| compound | space group | case | theory | remark | volume [Å³/atom] | measured |
|---|---|---|---|---|---|---|
| HgTe | P3221, trigonal | +0.75% biaxial strain in the (0001) plane | PBEsol | - | 30 | unstrained HgTe (F-43m): volume = 33.50 Å³/atom (diffraction) |
| ZnCdC2O6 | R-3 | - | PET-OMat-S (machine-learned potential) | - | 11 | - |
| PbPtH6 | R-3m, rhombohedral | - | PBE | - | 11 | - |
| Ca3CdO4 | Cmmm, orthorhombic | -0.5% uniaxial strain along [100] | PET-OMAD-S (machine-learned potential) | - | 13 | - |
| Y2ScAlO6 | P-6m2, hexagonal | - | PBE | - | 13 | - |
| ordered InP0.5Sb0.5 | P-4m2, tetragonal | - | PBE | - | 31 | - |
| SnSi3 | R3m | - | PBEsol | - | 23 | - |
| KLiNb2O6 | R3m | +0.8% biaxial strain in the (0001) plane | PBE | - | 17 | - |
| Ba3Hf3Al2C2 | P-4m2 | - | SevenNet-l3i5 (machine-learned potential) | doubtful: it relaxed to a cell whose proportions differ from the given one's by over 8% | 26 | - |
| In6AlAs4Sb3 | R3m, rhombohedral | - | SCAN | - | 30 | - |
| MgCuSn | F-43m, cubic | - | PET-OMat-S (machine-learned potential) | - | 20 | volume = 20.09 Å³/atom (diffraction) |
| SiO2 | Fddd, orthorhombic | +3.6% uniaxial strain along [001] | Tersoff (force field) | - | 15 | unstrained SiO2 (P3221): volume = 12.56 Å³/atom (diffraction) |
| Ga2AlAs3 | P3m1 | -0.75% biaxial strain in the (0001) plane | PET-OMat-S (machine-learned potential) | - | 23 | - |
| HgZnSe2 | P3m1 | P3m1 order with 12% unlike pairs | Stillinger-Weber (force field) | - | 25 | - |
| InGa2As2Sb | I-4m2, tetragonal | - | PBEsol | - | 26 | - |
| ordered Ge0.125Si0.875 | Pm, monoclinic | - | PBEsol | - | 20 | - |
| CoNiSi4 | P4/mmm, tetragonal | - | GFN1-xTB (tight binding) | - | 14 | - |
| ZrTiN | Pmn21, orthorhombic | - | PET-OMAD-S (machine-learned potential) | - | 14 | - |
| ScCoO3 | P4mm | at 3 GPa | PBEsol | - | 11 | - |
| ordered LiZnP0.5As0.5 | R3m, rhombohedral | - | CHGNet 0.3.0 (machine-learned potential) | - | 17 | - |
| ordered Sn0.625Si0.375 | P3m1, trigonal | -0.75% biaxial strain in the (0001) plane | PW91 | - | 30 | - |
| Pb2HgS3 | P3m1, trigonal | - | MACE-MPA-0 (machine-learned potential) | - | 33 | - |
| wurtzite CuI | - | +2% uniaxial strain along [0001] | LDA | - | 25 | unstrained CuI (P63mc): volume = 28.51 Å³/atom (diffraction) |
| VPt2Si3 | Pmc21 | -1.2% biaxial strain in the (001) plane | PBEsol | - | 14 | - |
| Ni2Cu3 | C2/m | -4.5% biaxial strain in the (001) plane | EAM (force field) | - | 11 | - |
| CdHgSbCl | P3m1, trigonal | at 0.5 GPa | PBE | - | 35 | - |
| MgAg4Sn | F-43m, cubic | - | PBE | - | 20 | - |
| RuVO4 | P-421m, tetragonal | - | PBE | - | 10 | - |
| tetragonal MoSi2 | - | - | WC | - | 13 | volume = 13.42 Å³/atom (diffraction) |
| zinc-blende CdSe | F-43m | - | r2SCAN | - | 29 | CdSe (P63mc): volume = 28.05 Å³/atom (diffraction) |
| Ag3In3AuSb | Pmm2, orthorhombic | - | PBEsol | - | 21 | - |
| BiSbSe3 | C2/m, monoclinic | - | LDA | - | 26 | - |